First-principles data

rhombohedral BaTiO₃ (R3m) by HSE → theoretical band-gap energy 4.05 eV; vs measured: BaTiO3 (P4mm): band gap 3.2 eV (undoped)
fcc Pd by SCAN → density of electronic states g(E) within roughly 0.2 eV on either side of the Fermi level 2.034 states/eV per atom, average Fermi velocity 2.947 10⁵ m/s
AuCu2I3 (P3m1), -2.4% uniaxial strain along [11-20] by GGA-PBEsol → average transverse strain 0.874 %
GaBCO, nanosheet by GLLB-SC → theoretical minimum direct energy gap 2.831 eV
4H-SiC, +2.4% biaxial strain in the (0001) plane, other dimensions held by HSE06@PBE → theoretical minimum direct energy gap 4.321 eV; vs measured: unstrained SiC (cubic, F-43m): smallest direct gap 6.0 eV (300 K)
SnWO₅ (Pmc2₁), +2% uniaxial strain along [001] by r²SCAN → theoretical minimum direct energy gap 2.079 eV
ordered Ga₀.₆Al₀.₄As₀.₆Sb₀.₄ (I-4m2), at 6 GPa by CHGNet 0.3.0+D3(BJ) (machine-learned potential) (remark: doubtful: it relaxed to a cell whose proportions differ from the given one's by over 8%) → frequency of the lowest Γ-point optical mode (negative values denote imaginary frequencies) -31.87 cm-1
β-Si₃N₄, at 15 GPa by SevenNet-l3i5 (machine-learned potential) → atomic volume 10.0 Å^3/atom; vs measured: Si3N4 (P63/m) at ambient pressure: volume 10.39 Å³/atom (150 K, diffraction)
SrPbTi₂O₆ (Imm2) by GW (G₀W₀@PBE) → theoretical band-gap energy 3.65 eV; vs measured: Pb0.5Sr0.5TiO3 (alloy): optical gap 3.55 eV (film)
W2MoO9 (Cmmm) by GGA-PBE → shear modulus (VRH average) 109.1 GPa, Hill-averaged Young's modulus 270.0 GPa, polycrystalline Poisson's ratio ν (Hill average) 0.237, longitudinal wave speed cL in a polycrystal 7.601 km/s, polycrystalline shear wave velocity 4.463 km/s
IrPtSi₂ (P2₁/m), -0.75% biaxial strain in the (100) plane by GGA-PBEsol → unit-cell parameter a 5.446 angstrom, lattice parameter b 3.524 angstrom, cell parameter along the c axis 5.989 angstrom, calculated density 12.81 g cm⁻³, average distance from each atom to its closest neighbor 2.401 angstrom, shortest Ir nearest-neighbour distance 2.389 angstrom
SnGe4STe4 (R3m) by r2SCAN+rVV10 → me* 0.21 m_0